BaTi3Nb4O17 (Cmcm, orthorhombic)
functional: r2SCANh
net magnetic moment: 0.00 μB/atom

inverse trirutile Mn2TeO6 (P21/c, monoclinic)
functional: r²SCAN
density: 5.74 g/cm³
energy above competing phases: 53 meV/atom
cohesive energy: 4.51 eV/atom
experiment: Mn2TeO6 (trirutile, P42/mnm): density = 5.69 g/cm³ (powder, 293 K, pycnometry)

quadruple perovskite SrCu3Ru4O12, u: 12.0, double counting: fixed, kelvin: 600
functional: r2SCAN+DMFT at 600 K with U = 12 eV and a fixed double counting, paramagnetic
paramagnet's gap by DMFT: 0.0 eV

pyrite-type palladium diselenide
functional: optB86b-vdW
calculated band gap: 0.00 eV
experiment: PdSe2 (layered pentagonal, Pbca): band gap = 0.5 eV (optical transmission and reflection)

PdSnF6 (R-3)
functional: Boltzmann equation in r2SCAN
remark: without scattering by spins
ratio of the best direction's lattice thermal conductivity to the worst's at 300 K by the Boltzmann equation in r2SCAN: 1.41
lattice thermal conductivity in its worst direction at 300 K by the Boltzmann equation in r2SCAN: 4.77 W/(m K)
mean lattice thermal conductivity in r2SCAN at 300 K: 5.42 W/(m K)

Ba2NiZn (R3m, rhombohedral)
functional: Meep, on r2SCAN+rVV10
wire-grid extinction ratio at 193 nm: 3.7 dB
wire-grid transmittance at 193 nm: 17 %

RbSmS2 (R-3m)
functional: HSE06, without spin-orbit coupling
remark: 4f levels left out
calculated band gap in the photodiode: 3.14 eV

Bi3Mo2SbO12 (P1, triclinic)
functional: r²SCAN
bulk modulus: 46 GPa